First-principles data

AlBN2 [P3m1, no. 156], 4 GPa | GW (G₀W₀@PBE) | calculated energy band gap 5.55 eV
NbMo2ReS8 [P3m1] | LDA | D(E) averaged from about 0.4 eV below to about 0.4 eV above EF 0.410 states/eV per atom | maximum atom-resolved spin moment 0.061 μB | spin polarisation of the electronic states near the Fermi level 2.55 %
B2 PtTi [Pm-3m] | PBE | average volume per atom 16.1 Å³/atom; vs observed: volume = 16.26 Å³/atom (diffraction)
HfGe5N8 [I-4, no. 82] | PBE | CBM effective mass 0.23 m_e
Tl2LiFeF6 [P-3m1] | PBE+U | average volume per atom 16.3 Å³/atom
TiNb2MoCo8 [P-4m2, no. 115], ε_biax = +1% in the (100) plane | r2SCAN (remark: doubtful) | magnetization M 1.10 μ_B/atom
alpha-lead(II) oxide, ε_biax = -1.5% in the (001) plane | rVV10 (remark: without LO-TO splitting) | maximum zone-center phonon frequency (no LO-TO splitting) 409 cm-1
MnRh6Co [P-6m2, no. 187], -2.4% axial strain in the [1-100] direction | PBE | D(E) averaged from about 0.2 eV below to about 0.2 eV above EF 1.406 states/eV per atom | spin polarisation of the electronic states near the Fermi level -21.12 % | maximum atom-resolved spin moment 2.991 μB | ΔE vs. the undeformed cell 7.907 meV atom⁻¹ | applied uniaxial stress (σ > 0 for tension) -7.771 GPa